PBEsol run on HfTi3O8 (#10), under biaxial strain of -0.5% in the (001) plane finished: V/N = 10.8 A^3/atom
PET-MAD-S 1.6 (machine-learned potential) run on Na2AuP (#63) finished: V/N = 21.5 A^3/atom
vdW-DF-C09 run on NiBr2 (R-3m) finished: V/N = 22.4 A^3/atom; vs experiment: volume = 24.21 Å³/atom (diffraction)
PBEsol run on GaAlO3 (#161), -0.5% uniaxial strain parallel to [1-100] finished: V/N = 9.1 A^3/atom
GFN1-xTB (tight binding) run on SnSiGe2 (#156), under biaxial strain of -1.5% in the (0001) plane finished: V/N = 25.0 A^3/atom
GFN1-xTB (tight binding) run on Sn2Si3Ge5 (I-4m2), -1.6% uniaxial strain along [110] finished: V/N = 24.7 A^3/atom
PBE run on CdGa2Se4 (cadmium gallium selenide) (#42) finished: V/N = 26.9 A^3/atom; vs experiment: CdGa2Se4 (I-4): volume = 25.28 Å³/atom (diffraction)
PET-OMat-S (machine-learned potential) run on BaFe2TiO6 (#146), -1% uniaxial strain parallel to [0001] finished: V/N = 12.3 A^3/atom